Simulation summary

PET-MAD-S 1.6 (machine-learned potential) predicts that ordered As0.5P1.5Ga0.5Al0.5 [Imm2, no. 44] has an atomic volume of 22 Å3/atom.
WC+U predicts that Sr2MnTeO6 [C2/m, no. 12] has a net spin moment of 0.5 μ_B/atom.
DFT-PBE gives a free-standing 2D crystal of ordered Bi2S1.5Te1.5 a lattice parameter a of 4.244 Å, a unit-cell edge length b of 7.363 Å, a nearest-neighbor distance averaged over all atoms of 2.890 Å and a thickness d from the bottommost to the topmost atom of 7.364 Å.
DFT (r2SCAN) predicts that KNiHfF7 (potassium nickel hafnium fluoride) [Cmcm, no. 63] has a maximum site-projected spin moment of 1.790 Bohr magnetons.
PET-OMAD-S (machine-learned potential) predicts that Sr3ZrTi2O9 (strontium zirconium titanium oxide) [P4/mmm, no. 123] (under biaxial strain of +3% in the (001) plane) has an atomic volume of 13 Å3/atom.
PBEsol+D3(BJ) predicts that beta-GaSe [P63/mmc, no. 194] (under biaxial strain of +1.2% in the (0001) plane) has a CBM effective mass of 0.08 m₀. Experimentally, unstrained GaSe (hexagonal, P63/mmc) has an electron mass of 1.6 m_e (along c).
DFT (r2SCAN) gives Ge5Si3 [P3m1] (+3.6% uniaxial strain along [1-100], other dimensions held) (remark: doubtful: the gap is so narrow that the bands may be crossed or inverted) a calculated bandgap of 0.1 eV.
DFT-PBEsol predicts that intermetallic Mn2CoPdNi4 [Pmmm, no. 47] has an atomic volume of 11 Å3/atom.
DFT-PBE gives ordered Al2Ge0.5Si0.5S5 [Pmn21, no. 31] (under biaxial strain of +1.6% in the (001) plane) a maximum distance from Al to its first-shell neighbors of 2.626 Å and an out-of-plane strain normal to (001) of -1.082 %.
GFN1-xTB (tight binding) predicts that ordered AlP0.5As0.5 [R3m, no. 160] has a wavenumber of the lowest-lying optical phonon at the Brillouin zone centre (negative if imaginary) of 42.97 1/cm.
LAK predicts that BaMoO3 (barium molybdenum oxide) [C2/m, no. 12] (in the BaBiO3 lattice) (remark: doubtful) has a net spin moment of 0.2 μ_B/atom.
DFT-PBE predicts that CoO (cobalt oxide) [P42/mmc, no. 131] has an atomic volume of 10 Å3/atom. In experiments on CoO (Fm-3m), the volume is 9.71 Å³/atom (diffraction).
DFT-PBE gives ordered Si1.5Ge0.5C [P3m1, no. 156] an atomic volume of 13 Å3/atom.
DFT-PBE gives Tl2ZnZrS4 (thallium zinc zirconium sulfide) [C2/m, no. 12] (under biaxial strain of +2% in the (001) plane) a reciprocal of the direction-averaged inverse hole effective mass of 0.580 m₀, a strain energy per atom of 3.705 meV per atom and a mean in-plane normal stress in the tension-positive convention of 1.218 GPa.
TPSS gives AlVGe2 [R3m] (remark: doubtful) a density of electronic states g(E) within roughly 0.2 eV on either side of the Fermi level of 0.663 states/eV per atom.
DFT (r2SCAN) gives NiNbO4 (nickel niobium oxide) [P2/c, no. 13] an E_form of -2.1 eV per atom.